Computed values

Formula, Space group, Method, Result, experiment
LiNbO3-type zinc metagermanate, "R3c, rhombohedral", HSE, calculated bandgap energy 3.7 eV, -
Hf5Sn3, P63/mcm, r²SCAN, average volume per atom 22 Å^3/atom, volume 21.79 Å³/atom (diffraction)
Mg5Zn2O7, "C2/m, monoclinic", HSE, calculated E_g (direct) 5.50 eV; crystal density 4.59 g/cm3; energy above the convex hull of competing phases 36 meV per atom, -
MgAl3, "P63/mmc, hexagonal", r²SCAN, calculated bandgap energy 0.0 eV, -
SrCaYAgHg2O6, P21/m, r2SCAN+rVV10, average volume per atom 17 Å^3/atom, -
V5O4, "C2/m, monoclinic", r²SCAN, shear modulus 112 GPa; Young's modulus 275 GPa, -
Be2SnSiAs4, Pc, HSE, calculated E_g (direct) 1.39 eV; calculated band gap in the presence of spin-orbit coupling 1.08 eV, -
TiRh6Be5, "Cmmm, orthorhombic", r²SCAN, total magnetic moment per atom 0.0 μ_B/atom, -